Calculated properties

At the PBEsol level, Hf4Fe3Ir [P4/mmm] shows an average volume per atom of 15.4 Å3/atom.

At the PET-MAD-S 1.6 (machine-learned potential) level, LaZr2Si [Cmcm] shows an average volume per atom of 24.7 Å3/atom.

At the MACE-MPA-0 (machine-learned potential) level, TiTaCo [Fmmm] shows an average volume per atom of 15.2 Å3/atom.

According to r²SCAN, In8TeSeS2 [Pmm2] ((2,2) superlattice) has an average volume per atom of 26.9 Å3/atom.

According to PBEsol, MnAsTe2 [P-3m1] ((3,3) superlattice) has an average volume per atom of 23.4 Å3/atom.

According to HSE06, BaPbTi2O6 [P4mm] ((1,1) superlattice) has an average volume per atom of 12.7 Å3/atom.

According to PBEsol, BaPd2Ga [R-3m] has an average volume per atom of 23.0 Å3/atom.

According to PBEsol, Zr3Ti3CN2 [P31m] (1 + 1 superlattice) has an average volume per atom of 14.3 Å3/atom.

At the OFR2 level, AlInB4 [Pmmm] ((1,1) superlattice) shows an average volume per atom of 10.2 Å3/atom.

According to PBEsol, BaSiGe [P2/c] ((2,2) superlattice) has an average volume per atom of 26.0 Å3/atom.

At the SevenNet-0 (machine-learned potential) level, ZrTa3Al2 [Fmm2] shows an average volume per atom of 18.0 Å3/atom.

At the r²SCAN level, SrTiO3 [Amm2] (remark: doubtful) shows an average volume per atom of 12.0 Å3/atom. As measured, SrTiO3 (Pm-3m) has a volume of 11.91 Å³/atom (diffraction).

At the PET-OMAD-S (machine-learned potential) level, Ca4AgAuN2 [C2/m] ((2,2) superlattice) shows an average volume per atom of 19.3 Å3/atom.

At the PBEsol level, IrGe [Pnma] shows an average volume per atom of 15.4 Å3/atom. In experiments on IrGe (Pnma), the volume is 15.37 Å³/atom (diffraction).

According to PET-OMat-S (machine-learned potential), NbAlCo4 [Pmma] ((2,2) superlattice) has an average volume per atom of 12.3 Å3/atom.

At the r²SCAN level, AlB2-type TiB2 [P6/mmm] shows an average volume per atom of 8.5 Å3/atom. Measurements on it find a volume of 8.59 Å³/atom (diffraction).

According to r²SCAN, Ti2Al3Pt3 [R-3m] (1 + 1 superlattice) has an average volume per atom of 15.1 Å3/atom.

At the PET-MAD-S 1.6 (machine-learned potential) level, VPdPt [Pmmm] ((1,1) superlattice) shows an average volume per atom of 14.2 Å3/atom.

At the PBEsol level, BaAg2SbAs [P4/mmm] (2 + 2 superlattice) shows an average volume per atom of 24.6 Å3/atom.

At the PBEsol level, LaYPt4Ga4 [P4/nmm] ((2,2) superlattice) shows an average volume per atom of 18.5 Å3/atom.

At the MEAM (force field) level, Ni2MnFe [P4/mmm] (1 + 1 superlattice) (remark: not the ground state) shows an average volume per atom of 11.6 Å3/atom.

At the PET-MAD-S 1.6 (machine-learned potential) level, TiAlB4 [P6/mmm] ((2,2) superlattice) shows an average volume per atom of 8.4 Å3/atom.

According to r²SCAN, AgHgAlGaO4 [P3m1] ((1,1) superlattice) has an average volume per atom of 12.1 Å3/atom.

At the SevenNet-0 (machine-learned potential) level, TiPtSi2 [Cmcm] (remark: doubtful: it relaxed to a cell whose proportions differ from the given one's by over 8%) shows an average volume per atom of 15.9 Å3/atom.

At the PBEsol level, Li4ReWS6 [R-3] ((1,1) superlattice) shows an average volume per atom of 14.6 Å3/atom.

At the PBEsol level, Y4CdPdAg2 [P4/mmm] ((1,1) superlattice) shows an average volume per atom of 22.9 Å3/atom.

At the r²SCAN level, Ag2AlFeCl6I2 [P1] (1 + 1 superlattice) shows an average volume per atom of 31.6 Å3/atom.

At the PBEsol level, Mn4Al2InGa [P4/mmm] (2 + 2 superlattice) shows an average volume per atom of 13.6 Å3/atom.

According to LDA, inverse perovskite Sr3SnO has an average volume per atom of 25.4 Å3/atom.

At the PBEsol level, Pt5Sn [Cmmm] shows an average volume per atom of 15.7 Å3/atom.

According to r2SCAN+D3(BJ), TaNbS4 [P3m1] ((4,4) superlattice) has an average volume per atom of 19.1 Å3/atom.

At the PBEsol level, NaTaO3 [R3c] shows an average volume per atom of 11.9 Å3/atom. Measurements on NaTaO3 (Pnma) find a volume of 12.54 Å³/atom (diffraction).